{"compound": "SnSr₂O₄", "space_group": "P4₂/ncm, tetragonal", "system": "substitutional Cd on the Sr site, sublattice concentration 1/8", "method": "HSE06", "substitution energy [eV]": 4.21}
{"compound": "LaNiRuGe2", "space_group": "I-4m2", "system": "neutral Ge-on-Ni antisite, 25-atom cell", "method": "vdW-DF2", "density of states N(E) averaged over approximately EF ± 0.4 eV [states/eV per atom]": 0.705}
{"compound": "Pt₃HfMg₂", "space_group": "P3̄m1, trigonal", "system": "neutral Pt antisite on the Hf site, 36-atom supercell, elemental reference states", "method": "vdW-DF-C09", "remark": "doubtful: it includes the strain energy of another functional's geometry", "E_form [eV]": 2.01}
{"compound": "L12 TiNi3", "space_group": "Pm-3m", "method": "r2SCAN", "volume [A^3/atom]": 11.4, "experiment": "TiNi3 (P63/mmc): volume 11.67 Å³/atom (diffraction)"}
{"compound": "Pd₁₄FeNb", "space_group": "P4/mmm, tetragonal", "method": "HSE12s", "density of states N(E) averaged over approximately EF ± 0.4 eV [states/eV per atom]": 0.516, "spin polarization P close to the Fermi level [%]": -31.40, "largest on-site spin moment [μ_B]": 4.042}
{"compound": "Au₃Ti₂", "space_group": "P4/nmm, tetragonal", "system": "(100) face, 8.4 Å thick film", "method": "r2SCAN", "magnetization M [μB per atom]": 0.25}
{"compound": "Ta₂Ti₃C₄", "space_group": "C2/m, monoclinic", "system": "(001) face, 13.0 Å thick film", "method": "r2SCAN", "density of states N(E) averaged over approximately EF ± 0.2 eV [states/eV per atom]": 0.468}
{"compound": "Co₃B", "space_group": "Pnma, orthorhombic", "system": "(100) face, 10.2 Å thick film", "method": "PBEsol", "magnetization M [μB per atom]": 0.88}
{"compound": "GeTe₂", "system": "(001)-oriented film, slab thickness of about 12 Å", "method": "optB86b-vdW", "calculated bandgap energy [eV]": 0.27}
{"compound": "MgBaS₂", "space_group": "Pmmn, orthorhombic", "method": "PET-OMat-S (machine-learned potential)", "compression modulus [GPa]": 49}
{"compound": "melilite-type CuBa₂Ge₂O₇", "system": "substitutional F on the O site (next to 2 Ge), sublattice concentration 1/28", "method": "r2SCAN", "substitution energy [eV]": 0.18}
{"compound": "ordered In₀.₇₅Ga₀.₂₅P", "space_group": "R3m, rhombohedral", "system": "substitutional Pb on the In site (site 2 of 6), sublattice concentration 1/18", "method": "N12", "remark": "doubtful", "total spin magnetic moment of the cell [μ_B]": 0.255, "largest on-site spin moment [μ_B]": 0.029}
{"compound": "ordered Hf₀.₇₅Zr₀.₂₅S₁.₇₅Se₀.₂₅", "space_group": "Pm, monoclinic", "system": "substitutional vanadium on the Hf site (site 2 of 3), sublattice concentration 1/6", "method": "SevenNet-l3i5+D3(BJ) (machine-learned potential)", "substitution energy [eV]": 2.98}
{"compound": "Nb2V3Al", "space_group": "R-3m", "system": "neutral Nb-on-Al antisite, 24-atom cell", "method": "r2SCAN", "density of states N(E) averaged over approximately EF ± 0.4 eV [states/eV per atom]": 0.999}
{"compound": "SnAuGd", "space_group": "P6₃mc, hexagonal", "system": "(101̄0) face, 4.0 Å thick film", "method": "MACE-MPA-0 (machine-learned potential)", "surface energy σ [J/m²]": 1.02}
{"compound": "Ir₂TaYSb₂", "space_group": "Pmn2₁, orthorhombic", "system": "(100) face, 11.2 Å thick film", "method": "PET-OMAD-S+D3(BJ) (machine-learned potential)", "surface energy σ [J/m²]": 2.15}
{"compound": "OsKOBr₄", "system": "nanosheet", "method": "r2SCAN+rVV10", "vacuum work function [eV]": 6.59}
{"compound": "GaCr₃C", "space_group": "Cmcm, orthorhombic", "method": "PBEsol", "spin polarization P close to the Fermi level [%]": 5.22, "G_VRH [GPa]": 105.5, "Young's modulus E in the Hill approximation [GPa]": 267.7, "largest on-site spin moment [μ_B]": 0.402, "polycrystalline Poisson's ratio ν (Hill average)": 0.269, "longitudinal sound velocity vl (polycrystalline) [km s⁻¹]": 6.772}
{"compound": "Al₂Ag₃La", "space_group": "P6/mmm, hexagonal", "method": "r2SCAN", "a-axis lattice constant [angstrom]": 5.740, "c-axis lattice parameter [angstrom]": 4.256, "experiment": "a = 5.565, c = 4.521 Å (diffraction)"}
{"compound": "W₇Ta", "space_group": "Pm3̄, cubic", "method": "HSE06", "density of states N(E) averaged over approximately EF ± 0.4 eV [states/eV per atom]": 0.457, "G_VRH [GPa]": 127.9, "Young's modulus E in the Hill approximation [GPa]": 337.0, "C11 [GPa]": 622.6, "C12 [GPa]": 149.7, "C44 [GPa]": 82.62}
{"compound": "Ta10CoIr", "space_group": "C2/m", "method": "PBEsol", "remark": "doubtful: it relaxed to a cell whose proportions differ from the given one's by over 8%", "volume [A^3/atom]": 16.7}
{"compound": "GaCo₂Hf", "space_group": "P6₃/mmc, hexagonal", "system": "neutral Ga vacancy defect, 32 atoms/cell", "method": "r2SCAN", "remark": "doubtful: the cells may be in different spin or electronic states, so their differences needn't come from the stated change", "density of states N(E) averaged over approximately EF ± 0.4 eV [states/eV per atom]": 0.800, "total spin magnetic moment of the cell [μ_B]": 12.78}
{"compound": "GeSi₁₁", "space_group": "C222, orthorhombic", "method": "r2SCAN0", "calculated largest gap near EF [eV]": 1.828, "calculated energy of the lowest unoccupied state relative to the highest occupied state [eV]": 1.828}
{"compound": "NiCo₂Ti₂Si₄", "space_group": "P3̄m1, trigonal", "method": "MS-PBEl", "remark": "doubtful: it includes the strain energy of another functional's geometry", "enthalpy of formation [eV per atom]": -0.48}
{"compound": "SnNiSb", "space_group": "Pmn2₁, orthorhombic", "system": "(010) face, 10.9 Å thick film", "method": "r2SCAN", "vacuum work function [eV]": 4.50}
{"compound": "Sc2AuAg3", "space_group": "P4mm", "system": "In substituting for Ag (next to 5 Ag and 5 Sc), 1 in 12", "method": "r2SCAN+rVV10", "density of states N(E) averaged over approximately EF ± 0.4 eV [states/eV per atom]": 0.314}
{"compound": "SnBaO₂", "space_group": "Pmmn, orthorhombic", "method": "r2SCAN", "hole effective mass (harmonic mean over directions) [mₑ]": 1.780}
{"compound": "AlCuSe₂", "space_group": "P4₂/m, tetragonal", "system": "(101) face, 8.3 Å thick film", "method": "r2SCAN+D3(BJ)", "EA [eV]": 3.69}
{"compound": "3R-GaCuO₂", "system": "substitutional Mo on the Cu site, 14.3% Mo substitution", "method": "r2SCAN0", "calculated largest gap near EF [eV]": 2.033, "calculated energy of the lowest unoccupied state relative to the highest occupied state [eV]": 2.033, "total spin magnetic moment of the cell [μ_B]": 5, "experiment": "undoped GaCuO2 (R-3m): band gap 2.55 eV (powder, optical absorption)"}
{"compound": "La2Rh3ZnSi4", "space_group": "P-4m2", "system": "neutral Si vacancy (site 2 of 3), 40-atom cell", "method": "r2SCAN", "density of states N(E) averaged over approximately EF ± 0.4 eV [states/eV per atom]": 0.602}
{"compound": "La2InSi2", "space_group": "P4/mbm", "system": "Ge substituting for Si, 1 in 12", "method": "r2SCAN", "density of states N(E) averaged over approximately EF ± 0.4 eV [states/eV per atom]": 0.438}
{"compound": "CaGe₃", "space_group": "I4/mmm, tetragonal", "system": "(100) face, 7.6 Å thick film", "method": "r2SCAN", "surface energy σ [J/m²]": 0.47}